First-principles data

Calculations on the (1 1 0) face of gray tin (Sn) (film thickness: 4.7 Å, termination: H) with rVV10 yield an E_vac − E_CBM of 3.90 eV.
With HSE06@PBE, we obtain for ordered Mg₀.₅Cd₀.₅S₀.₅Se₀.₅(11-20) in P3m1 (8.4 Å thick film) an E_vac − E_CBM of 3.72 eV.
Calculations on ordered In₀.₅Ga₀.₅P₀.₂₅As₀.₇₅(11-20) in R3m (10.2 Å thick film) with PBE yield an E_vac − E_CBM of 4.11 eV.
With PW91, we obtain for the (11-20) surface of InBNP in P3m1 (10.1 Å film) an E_vac − E_CBM of 4.22 eV.
Calculations on wurtzite HgTe(10-10) in P6₃mc (8.0 Å thick film) with HSE06 yield an E_vac − E_CBM of 3.98 eV. As measured, HgTe (F-43m) has an electron affinity of 5.5 eV.
Calculations on Al₂NP(11-20) in P3m1 (5.2 Å thick film) with PBE yield an E_vac − E_CBM of 3.92 eV.
Calculations on a 2D form of WSeS in P-3m1 (2-layer-thick film) with PBE+D3(BJ) yield an E_vac − E_CBM of 4.25 eV.
Calculations on Rh2O3(II)-type In₂O₃(1 0 0) (8.0 Å thick film) with PBEsol yield an E_vac − E_CBM of 4.61 eV. Measurements on In2O3 (Ia-3) find an electron affinity of 4.5 eV.
With PBEsol, we obtain for cuprite Cu₂O(1 1 1) (9.8 Å thick film) an E_vac − E_CBM of 4.29 eV. When Cu2O (Pn-3m) is measured, the electron affinity is 3.1 eV (approximate value).
With PBE, we obtain for GaN(10-10) (5.6 Å thick film) an E_vac − E_CBM of 3.91 eV. As measured, it has an electron affinity of 4.06 eV ((10-10) face, scanning tunnelling spectroscopy in vacuum).
Calculations on rocksalt CsBr(0 0 1) in Fm-3m (10.8 Å thick film) with r2SCAN yield an E_vac − E_CBM of 0.94 eV.
With HSE06@PBE, we obtain for the (0001) surface of α-Ga2O3 in R-3c (6.7 Å film) an E_vac − E_CBM of 3.63 eV. Measurements on Ga2O3 (β) find an electron affinity of 4 eV (bulk).
With HSE06@PBE, we obtain for Ga₂AlP₃(11-20) in P3m1 (7.7 Å thick film) an E_vac − E_CBM of 4.00 eV.
With rev-vdW-DF2, we obtain for a sheet of Sb2SeTe2 in R3m (1 layer) (remark: doubtful) an E_vac − E_CBM of 4.33 eV.
Calculations on YScInN₃(1 1 0) in I4mm (9.5 Å thick film) with HSE06 yield an E_vac − E_CBM of 2.70 eV.
With vdW-DF2, we obtain for ilmenite CdSnO₃(0001) (10.0 Å thick film) an E_vac − E_CBM of 5.01 eV.
Calculations on MgSiO₃(0 0 1) in C2/m (11.1 Å thick film) with r2SCAN yield an E_vac − E_CBM of 2.93 eV.
Calculations on M'-type LuTaO₄(0 1 0) (16.2 Å thick film) with PBE yield an E_vac − E_CBM of 3.45 eV.
Calculations on ordered Ga₀.₅Al₁.₅O₃(11-20) in R-3 (9.7 Å thick film) with r2SCAN yield an E_vac − E_CBM of 3.92 eV.
With HSE06, we obtain for a 2D form of SnSSe in P3m1 (2-layer-thick film) an E_vac − E_CBM of 4.90 eV.
With PBEsol, we obtain for a 2D form of Ga₃Te₂Se an E_vac − E_CBM of 3.59 eV.
Calculations on a film, in (110) orientation, of AlP (roughly 8 Å in thickness, outermost P sites occupied by N) with r2SCAN+D4 yield an E_vac − E_CBM of 4.12 eV.
Calculations on AlBN₂(11-20) in P3m1 (7.1 Å thick film) with PBE yield an E_vac − E_CBM of 2.86 eV.
Calculations on ordered In₀.₅Ga₀.₂₅Al₀.₂₅N(0 1 0) in Cm (5.0 Å thick film) with HSE06@PBE yield an E_vac − E_CBM of 4.41 eV.
Calculations on Li₄NCl(11-20) in R-3m (3.6 Å thick film) with r2SCAN yield an E_vac − E_CBM of 1.65 eV.
With BLYP, we obtain for NaBeAs(11-20) in P6₃/mmc (5.7 Å thick film) an E_vac − E_CBM of 2.92 eV.
With PBEsol, we obtain for the (0001) surface of GeSb2Se2Te2 in R-3m (13.0 Å film) an E_vac − E_CBM of 3.84 eV.
With PBEsol, we obtain for InGa₂As₃(1 0 0) in Imm2 (8.1 Å thick film) an E_vac − E_CBM of 3.98 eV.
Calculations on a 2D form of 3R-MoS₂ in R3m (2-layer-thick film) with LDA (remark: doubtful) yield an E_vac − E_CBM of 4.46 eV. When MoS2 (P63/mmc) is measured, the electron affinity is 4 eV.
Calculations on Bi₂O₂Se(1 0 1) in I4/mmm (7.5 Å thick film) with PBE+D4 yield an E_vac − E_CBM of 3.04 eV.
Calculations on PtPdSe₄(0 1 0) in P2₁/c (5.9 Å thick film) with PBEsol yield an E_vac − E_CBM of 4.26 eV.
With PBEsol, we obtain for Ga₂Se₃(0001) in P6₁22 (16.0 Å thick film) an E_vac − E_CBM of 4.86 eV.